Calculated properties

PET-OMat-S (machine-learned potential) gives RuPdSi [#216] a bulk elastic modulus of 185 GPa.

r²SCAN predicts that scheelite-type CaMoO4 [I41/a] (-1% uniaxial strain along [001]) has a cell parameter a of 5.238 Å, a cell parameter along the c axis of 11.27 Å, a density of 4.296 g/cm^3, an average distance from each atom to its closest neighbor of 1.885 Å, a shortest O nearest-neighbour distance of 1.776 Å and a maximum first-shell bond length around oxygen of 1.776 Å. Experiment gives unstrained CaMoO4 (I41/a) a density of 4.255 g/cm³ (single crystal, 298 K). Experiment gives unstrained CaMoO4 (tetragonal scheelite, I41/a) a = 5.224, c = 11.427 Å (synchrotron powder XRD).